DFT results

[PET-OMat-S (machine-learned potential)] Sr3ZnFe2O6 in P4/mmm: elastic constant C44 = 35.39 GPa, Poisson's ratio (Hill average) = 0.256, longitudinal speed of sound in a polycrystal = 5.632 km/s, transverse speed of sound in a polycrystal = 3.227 km/s, elastic Debye temperature = 439.6 K
[PBEsol] IrPt3Ni4Si8 in Pm, +1.6% uniaxial strain parallel to [100]: volume = 13 Å³/atom
[WC] HfTiO4 in P21/c, +2.25% shear strain between [001] and [010]: hole mass (harmonic mean over directions) = 2.548 m_e, energy relative to the unstrained cell = 3.354 meV/atom, shear stress = 4.186 GPa
[PBE] NiCuAl2 in P4/mmm, +3% equibiaxial strain in (001): lowest optical phonon at the zone centre (negative if imaginary) = 138.1 cm⁻¹
[PBE] In3Pb2Se2 in R-3m: volume = 29 Å³/atom
[PBEsol+D3(BJ)] MgGeSe3, free-standing 2D crystal: computed band gap = 0.0 eV
[PET-OMat-S (machine-learned potential)] SnCd3Se2Te2 in P4mm (remark: doubtful: it includes the strain energy of another functional's geometry): formation energy = -0.4 eV/atom
[PBE+D3(BJ)] HfCl4 in P2/c: static dielectric constant = 6
[PBE+U] EuO in Fm-3m, -1% uniaxial strain parallel to [111] (remark: doubtful: the result may owe much to the strain of another method's geometry): density of states within about 0.2 eV of the Fermi level = 0.134 states/eV per atom, spin polarisation near the Fermi level = 99.71 %
[r2SCAN] SnGe in P6_3mc, P = 0.5 GPa: volume = 28 Å³/atom
[SevenNet-0 (machine-learned potential)] AgAlOSe in R3m: volume = 19 Å³/atom
[MACE-MPA-0 (machine-learned potential)] Fe in I4/mmm, -1.2% uniaxial strain parallel to [001] (remark: doubtful): energy relative to the unstrained cell = 0.397 meV/atom, uniaxial stress, positive in tension = -1.027 GPa
[optB88-vdW] θ-TaN in P-6m2: volume = 11 Å³/atom; vs observed: volume 10.78 Å³/atom (diffraction)
[PBEsol] W2Mo in P-3m1, -1.5% equibiaxial strain in (0001) (remark: doubtful): energy relative to the unstrained cell = 12.13 meV/atom
[PBE] YAl2GaN4 in Cmmm, +4.5% biaxial strain in the (010) plane: energy relative to the unstrained cell = 23.66 meV/atom, mean in-plane stress, positive in tension = 7.409 GPa
[r2SCAN] θ-CuGa2 (remark: without LO-TO splitting): highest zone-center phonon frequency = 247 cm-1
[r2SCAN] B2 TiAl in Pm-3m: formation energy = -0.3 eV/atom; vs observed: TiAl (γ, P4/mmm): formation enthalpy -75.32 kJ/mol, or -0.3903 eV/atom (300 K)
[PBEsol] MnFePtNi5 in Immm: volume = 11 Å³/atom
[PBEsol] PtAl2 in Fm-3m, lattice fixed to that of PtIn2: lowest optical phonon at the zone centre (negative if imaginary) = 113.9 cm⁻¹
[PBEsol] RhCo in P-6m2, +1.5% biaxial strain in the (11-20) plane: volume = 13 Å³/atom
[PBEsol] Ga3SbBi2 in P3m1: mean distance to the nearest neighbour = 2.693 Å, lattice constant a = 4.422 Å, lattice constant c = 10.84 Å, mean distance from the Ga site to its 4 nearest neighbours = 2.709 Å
[SevenNet-l3i5+D3(BJ) (machine-learned potential)] Sn4S3Se5 in Cm: shear modulus (Hill average) = 16.34 GPa, Young's modulus (Hill average) = 41.57 GPa, Poisson's ratio (Hill average) = 0.272
[rev-vdW-DF2] Cd2PI in P3m1, -1.6% equibiaxial strain in (0001): volume = 31 Å³/atom
[PBE] BaSrZrTiO6 in Pmmm: volume = 14 Å³/atom
[PBEsol] BaCaPt3O8 in R3m (remark: doubtful: it includes the strain energy of another functional's geometry): formation energy = -1.3 eV/atom
[PET-OMat-S (machine-learned potential)] TiRuNiPt in P4mm: elastic constant C11 = 198.3 GPa, elastic constant C12 = 213.8 GPa, elastic constant C13 = 191.9 GPa, elastic constant C33 = 260.2 GPa, elastic constant C44 = 89.89 GPa
[PBEsol] SnSiGe2 in P31m: lattice constant a = 7.116 Å, lattice constant c = 6.788 Å, density = 4.887 g/cm³, mean distance to the nearest neighbour = 2.454 Å, shortest distance from Si to its first shell of neighbours = 2.404 Å, longest distance from Si to its first shell of neighbours = 2.544 Å
[PBEsol] InGaAsP in Cm: volume = 24 Å³/atom
[vdW-DF-cx] PtSSe in Cm, lattice fixed to that of SnSSe: computed band gap = 0.6 eV
[PET-OMat-S (machine-learned potential)] MnCoPtNi5 in Pmmm: lowest optical phonon at the zone centre (negative if imaginary) = 112.7 cm⁻¹
[PET-MAD-S 1.6 (machine-learned potential)] Al2NP in P4/mmm: elastic constant C44 = 121.1 GPa
[PBEsol] ZnS in R3m: lattice constant a = 3.786 Å, lattice constant c = 37.20 Å, density = 4.204 g/cm³, mean distance to the nearest neighbour = 2.320 Å, shortest distance from Zn to another atom = 2.319 Å; vs observed: a = 3.82, c = 37.44 Å (12R); ZnS (wurtzite 2H, P63mc): density 4.084 g/cm³ (X-ray density)